DFT results

[r²SCAN] Cs2KTaS4 (space group P212121): density = 3.71 g/cm³, energy above competing phases = 6 meV/atom, cohesive energy = 4.27 eV/atom
[r²SCAN] triclinic V3Re5B4 (space group P1), spin polarisation off: calculated band gap = 0.00 eV
[HSE06] K2Be(SO4)2 (space group P-4): net moment = 0.00 μB per atom
[r2SCAN+D4] monoclinic ZrTe3 (space group P2_1/m): net moment = 0.00 μB per atom
[r²SCAN] Cs10Cu9Br6Cl14 (space group P-1): density = 3.45 g/cm³, energy above competing phases = 29 meV/atom, cohesive energy = 3.15 eV/atom
[r2SCAN+rVV10] Au2TcI6 (space group C2/m): net moment = 0.00 μB per atom
[at 2090 nm, r2SCAN carried to HSE06's gap by Miller's rule] tetragonal NaAlS2 (space group I-42d), wavelength: 2090: largest phase-matched effective d at 2090 nm = 0.00 pm/V, phase-matched d²/n³ at 2090 nm = 0.00 pm²/V², powder's d at 2090 nm = 2.21 pm/V, largest d for like polarisations at 2090 nm = 3.01 pm/V
[RPBE] 2H-LaBr2 (space group P6_3/mmc), compare: mixture: volume in RPBE = 43.68 Å³ per atom, formation energy in RPBE = -1.812 eV per atom, largest moment on an atom in RPBE = 0.37 μB [experimental value: volume = 33.71 Å³/atom (diffraction)]
[r2SCAN+rVV10] orthorhombic Ba2CdBi2 (space group Ibam): bulk modulus = 32 GPa
[HSE06] NaHfON (space group P21/m): calculated band gap = 3.94 eV
[LDA] cubic PbGeO3 (space group Pm-3m): volume = 11.0 Å³ per atom [experimental value: PbGeO3 (R-3): volume = 17.08 Å³/atom (293 K, diffraction)]
[HSE06] monoclinic PbAu2S2 (space group C2/c): calculated band gap = 1.61 eV